compound, space group, functional, result, expt.
MoCr2Co2Be18, "Fd-3m, No. 227", DFT-r2SCAN, volume 9.2 Å³/atom, -
Cs2Fe2WO7, "C2, No. 5", DFT-PBE, calculated band gap 1.54 eV, -
Ag2CoI4, "I-42m, No. 121", r²SCAN+U+rVV10, calculated band gap 2.02 eV, -
CsVI3, "P63/mmc, No. 194", DFT-PBE, volume 40.9 Å³/atom, volume = 38.72 Å³/atom (diffraction)
ArCaCl2, "R-3m, No. 166", r²SCAN+rVV10, calculated least direct gap 6.57 eV, -
AgCuS4, "P2/m, No. 10", r²SCAN+rVV10, formation energy -0.14 eV/atom, -
CrS (chromium(II) sulfide), "P42/mmc, No. 131", r²SCAN+rVV10, formation energy -0.77 eV/atom, "CrS (monoclinic, C2/c): formation enthalpy = -155.65 kJ/mol (298 K)"
LiBe2(BO3)F2, "C2, No. 5", DFT-r2SCAN, formation energy -2.96 eV/atom, -
Ba2HgTl3, "P3m1, No. 156", DFT-r2SCAN, net magnetic moment 0.00 μB/atom, -
Na2H(OH), Pnma, DFT-PBE, formation energy -0.85 eV/atom, -
VO2F, Cmcm, DFT-HSE06, calculated least direct gap 3.01 eV, -
Tl2AgFeF6, "P4/m, No. 83", r²SCAN+U, volume 16.6 Å³/atom, -